First-principles data

Task: estimate the HSE06 hybrid DFT result for Ga2SnGeS6 (Fdd2).
Answer: calculated VBM–CBM gap 2.19 eV

Q: What does HSE06 hybrid DFT give for trigonal PuNaCsF₆ (P3̄1c)?
A: The calculated VBM–CBM gap is 3.99 eV.

Q: What does HSE06 hybrid DFT give for monoclinic NpTl₂Cl₄F₂ (C2/m)?
A: The calculated VBM–CBM gap is 3.54 eV.

Q: What does r2SCAN meta-GGA give for orthorhombic GaAu₃Y₂ (Pmm2)?
A: The calculated VBM–CBM gap is 0.00 eV.

Q: What does HSE06 hybrid DFT give for triclinic Sm₂ZnS₂O₁₄Te₂ (P1̄) (remark: 4f levels left out)?
A: The calculated VBM–CBM gap is 5.84 eV.

Task: estimate the HSE06 hybrid DFT result for tetragonal HoNaRb₂F₆ (I4/m) (remark: 4f levels left out).
Answer: calculated VBM–CBM gap 8.89 eV

Q: What does HSE06 hybrid DFT give for monoclinic MnTl₂Br₅ (Cm)?
A: The calculated VBM–CBM gap is 1.18 eV.

Q: What does HSE06 hybrid DFT give for triclinic C₇H₅BrN₂S (P1̄)?
A: The calculated VBM–CBM gap is 4.56 eV.

Q: What does r2SCAN meta-GGA give for monoclinic USc₂Li₃S₆ (C2/m)?
A: The calculated VBM–CBM gap is 0.00 eV.

Q: What does HSE06 hybrid DFT give for tetragonal K₅Fr₂O₂Cl₃ (I4/mmm)?
A: The calculated VBM–CBM gap is 2.19 eV.

Q: What does r2SCAN meta-GGA give for monoclinic PbAg₇F₁₂ (Cm)?
A: The calculated VBM–CBM gap is 0.00 eV.

Q: What does HSE06 hybrid DFT give for trigonal PdNaIO₆ (P3̄1c)?
A: The calculated VBM–CBM gap is 3.45 eV.

Task: estimate the r2SCAN+rVV10 result for monoclinic VPoS₂ (C2/m).
Answer: calculated VBM–CBM gap 0.00 eV

Task: estimate the r2SCAN meta-GGA result for orthorhombic AlGaLa (Pnma).
Answer: calculated VBM–CBM gap 0.00 eV

Task: estimate the HSE06 hybrid DFT result for monoclinic PuCoBr₆ (C2/m).
Answer: calculated VBM–CBM gap 2.01 eV

Q: What does HSE06 hybrid DFT give for triclinic C₁₆H₁₄O₄S₂ (P1̄)?
A: The calculated VBM–CBM gap is 3.78 eV.

Q: What does HSE06 hybrid DFT give for Rb3LaAc2Te6 (C2/m)?
A: The calculated VBM–CBM gap is 2.44 eV.

Q: What does HSE06 hybrid DFT give for monoclinic InCa₂SbP (P2₁/m)?
A: The calculated VBM–CBM gap is 0.00 eV.

Q: What does r2SCAN meta-GGA give for tetragonal ScNdGe (I4/mmm) (remark: 4f levels left out)?
A: The calculated VBM–CBM gap is 0.00 eV.

Q: What does HSE06 hybrid DFT give for ScAgSi (P21/m)?
A: The calculated VBM–CBM gap is 0.00 eV.

Task: estimate the HSE06 hybrid DFT result for SbSBr (Pnma).
Answer: calculated VBM–CBM gap 2.39 eV
Experimentally, it has a band gap of 2.2 eV.

Q: What does r2SCAN meta-GGA give for orthorhombic FeY₄Ge₈ (Pmm2)?
A: The calculated VBM–CBM gap is 0.00 eV.

Task: estimate the HSE06 hybrid DFT result for MgHgSeS (R3m).
Answer: calculated VBM–CBM gap 1.24 eV

Q: What does r2SCAN meta-GGA give for orthorhombic CuNb (Cmcm)?
A: The calculated VBM–CBM gap is 0.00 eV.

Q: What does r2SCAN meta-GGA give for Co3Sn5Ge (C2/m)?
A: The calculated VBM–CBM gap is 0.00 eV.

Q: What does HSE06 hybrid DFT give for rhombohedral ScLa₃Sr₃Se₈ (R3̄m)?
A: The calculated VBM–CBM gap is 0.00 eV.

Task: estimate the HSE06 hybrid DFT result for orthorhombic MnCo₂O₆ (Cmce).
Answer: calculated VBM–CBM gap 2.30 eV

Q: What does HSE06 hybrid DFT give for monoclinic Ru₁₁PtBa₂₀O₄₈ (Pm)?
A: The calculated VBM–CBM gap is 1.83 eV.

Task: estimate the HSE06 hybrid DFT result for triclinic C₁₅H₁₂N₄ (P1̄).
Answer: calculated VBM–CBM gap 4.49 eV

Q: What does HSE06 hybrid DFT give for trigonal VBiKBr₆ (P3̄1c)?
A: The calculated VBM–CBM gap is 3.10 eV.

Q: What does r2SCAN meta-GGA give for orthorhombic ZrBa₅N₄F₂ (Amm2)?
A: The calculated VBM–CBM gap is 1.29 eV.

Q: What does HSE06 hybrid DFT give for Rb2(O2)F2 (P21/c)?
A: The calculated VBM–CBM gap is 3.57 eV.